Crystal, Space group, System, Functional, Remark, Result, measured
orthorhombic MgVGaO4, Imma, "Vac_Mg^{×} center, 28-atom cell", PBEsol, -, electronic DOS in a window of about ±0.4 eV centered on the Fermi energy 0.377 states/eV per atom; spin polarisation near the Fermi level 77.54 %; total spin magnetic moment of the cell 5.699 μ_B; maximum local spin moment 1.087 μ_B, -
Pt4Cu3, I4/mmm, "(100) surface, 6.8 Å film", PBEsol, -, electronic DOS in a window of about ±0.2 eV centered on the Fermi energy 0.958 states/eV per atom, -
rhombohedral MnFe2Ni, R-3m, -, r2SCAN, doubtful, incompressibility 151 GPa, -
TaRu, -, "(010)-oriented film, about 10 Å thick", mBEEF, -, electronic DOS in a window of about ±0.2 eV centered on the Fermi energy 0.861 states/eV per atom, -
Rb2ReCl6, Fm-3m, -, r2SCAN, not the ground state, E_form -1.62 eV/atom, -
orthorhombic PtBr2I2, Cmmm, "Te_I center, 1 in 10", HSE06+D3, -, calculated maximum bandgap in the neighbourhood of the Fermi energy 1.144 eV; calculated HOMO-LUMO gap 1.144 eV; total spin magnetic moment of the cell 1 μ_B; maximum local spin moment 0.669 μ_B, -
Y4ZnSe3, Pm-3m, "neutral Se interstitial, 32-atom cell, from the pure elements", vdW-DF3-opt2, doubtful: it includes the strain energy of another functional's geometry, formation energy 0.04 eV, -
GaAl3PSb3, R3m, "neutral Ga vacancy, 32-atom cell, from the pure elements", optB88-vdW, doubtful: it includes the strain energy of another functional's geometry, formation energy 2.91 eV, -
tetragonal MoGaO4 (110) surface, I41md, 9.2 Å film, MS-PBEl, -, net spin moment 0.17 μ_B/atom, -
orthorhombic Li4CaSc3, Cmmm, -, PET-OMAD-S (machine-learned potential), -, θD from elastic constants 321.6 K, -
orthorhombic Rh3AuZn4, Pmmm, "Al_Zn center (next to 4 Au and 4 Rh), 1 in 16", r2SCAN, -, substitutional energy -1.09 eV, -
LaZnAs2, -, "(100)-oriented film, about 8 Å thick (on the ordered crystal's own axes), with Mg for the outermost Zn", r2SCAN, -, electronic DOS in a window of about ±0.2 eV centered on the Fermi energy 0.482 states/eV per atom, -
trigonal Ba2H3Br, P-3m1, -, HSE06, -, calculated maximum bandgap in the neighbourhood of the Fermi energy 3.054 eV; calculated HOMO-LUMO gap 3.054 eV, -
tetragonal Y2NiZn7, P-4m2, "V_Zn^{×} center (site 4 of 5), 30-atom cell", PBEsol, -, electronic DOS in a window of about ±0.4 eV centered on the Fermi energy 0.596 states/eV per atom, -
monoclinic ordered Ge0.6875Si0.3125, Cm, "In_Ge center (site 8 of 11), 1 in 33", r2SCAN, doubtful, substitutional energy 0.89 eV, -
monoclinic LiAs, P21/c, "H_i^{×} center, 32-atom cell", SG4, -, calculated HOMO-LUMO gap 0.000 eV, -
monoclinic Pb7S3SeTe3, Cm, "Au_Pb center (site 4 of 7), 1 in 21", HSE06, doubtful: it includes the strain energy of another functional's geometry, substitutional energy 2.33 eV, -
monoclinic SrPtIn4, P21/m, "V_Pt^{×} center, 24-atom cell, from the pure elements", PBEsol, -, formation energy 1.98 eV, -
LaPtPdIn, R3m, "(11-20) surface, 6.9 Å film", rev-vdW-DF2, -, electronic DOS in a window of about ±0.2 eV centered on the Fermi energy 0.632 states/eV per atom, -
tetragonal Ca2Pd4AlGe3, P-4m2, "V_Pd^{×} center (site 3 of 3), 30-atom cell, from the pure elements", r2SCAN+SOC, doubtful: it includes the strain energy of another functional's geometry, formation energy 1.86 eV, -
ScZn2Ga2, I4/mmm, -, WC, doubtful: it includes the strain energy of another functional's geometry, E_form -0.33 eV/atom, -
tetragonal LaPt2Zn4, P42/mnm, "Pt_Zn^{×} center, 28-atom cell", PBEsol, -, electronic DOS in a window of about ±0.4 eV centered on the Fermi energy 0.390 states/eV per atom, -
LaPd6Te2, I4mm, -, PBEsol, -, atomic volume 19.7 Å³/atom, -
rhombohedral ordered Sn1.5Ge0.5SiN4, R3m, "C_N center (next to 2 Si and 2 Sn), 1 in 16", PBEsol, -, calculated maximum bandgap in the neighbourhood of the Fermi energy 0.470 eV; calculated HOMO-LUMO gap 0.000 eV, -
tetragonal CaRuFeP2, I-4m2, "As_P center, 1 in 10", v2-sregTM, -, electronic DOS in a window of about ±0.4 eV centered on the Fermi energy 0.419 states/eV per atom, -
tetragonal InAs, P42/mnm, -, LDA, -, atomic volume 28.7 Å³/atom, InAs (F-43m): volume = 27.79 Å³/atom (diffraction)
PtGeS2Se, C2/m, "P substituting for S (2-fold site), 8.33% P", PBEsol, -, total spin magnetic moment of the cell 0.977 μ_B; maximum local spin moment 0.706 μ_B, -
tetragonal TaVMo6, P4/mmm, "neutral vanadium on the Mo site (site 1 of 3), 32-atom cell", r2SCAN, -, "avg. 1NN radial relaxation around the defect (+ outward, − inward) -0.010 Å; displacement d_max of the most displaced host atom 0.016 Å", -
hexagonal Ag3ZnIn3, P63/mmc, "Ga_Zn center, 1 in 4", HSE06, -, electronic DOS in a window of about ±0.4 eV centered on the Fermi energy 0.290 states/eV per atom, -
VSe2, -, "Vac_V^{×} center in a sheet, 36-atom cell, V-rich", r2SCAN, doubtful: it includes the strain energy of another functional's geometry, formation energy 5.54 eV, -
trigonal ordered Mg0.5Hg0.25Zn0.25Te (11-20) surface, P3m1, 9.0 Å film, SG4, -, ionization potential 5.35 eV, -
cubic Cs2NaTiBr6, Fm-3m, -, PET-OMat-S (machine-learned potential), -, E_form -1.68 eV/atom, -